How well do first-principles methods describe U2Co21B6 (Fm-3m)?

Volume: calculated: r2SCAN 10.14 Å³/atom | lab: 10.19 Å³/atom (diffraction)